| Compound | Symmetry | Theory | Incompressibility [GPa] | experimental value |
|---|---|---|---|---|
| La2MnIn8 | P4/mmm | DFT-r2SCAN | 54 | - |
| BiFeO3 | R3m | r2SCAN+U | 103 | BiFeO3 (R3c): bulk modulus = 100 GPa (powder, synchrotron XRD in a diamond anvil cell at room temperature) |
| TiMnCu$_4$Ga$_2$ | P4/mmm, no. 123 | DFT-r2SCAN | 139 | - |
| Cs$_2$Cr(NO$_3$)$_5$ | P3$_2$21, no. 154 | r2SCAN+U | 13 | - |
| CaMnTi(PO4)3 | Cc | r2SCAN+U | 126 | - |
| La$_3$CoGe | P2$_1$/m, no. 11 | DFT-r2SCAN | 45 | - |
| Ba$_7$Ga$_4$Sb$_9$ | Pmmn, no. 59 | r2SCAN+rVV10 | 35 | - |
| LaScGe$_3$ | P6$_3$/mmc, no. 194 | DFT-r2SCAN | 80 | - |
| Zr$_6$RuRh | I4/mmm, no. 139 | DFT-r2SCAN | 122 | - |
| Y$_2$NiCu$_3$Ga$_4$ | P$\bar{4}$m2, no. 115 | DFT-r2SCAN | 108 | - |
| NbMoGa | I4mm, no. 107 | DFT-r2SCAN | 192 | - |
| Y$_2$Pt$_3$InAl$_4$ | P$\bar{4}$m2, no. 115 | DFT-r2SCAN | 121 | - |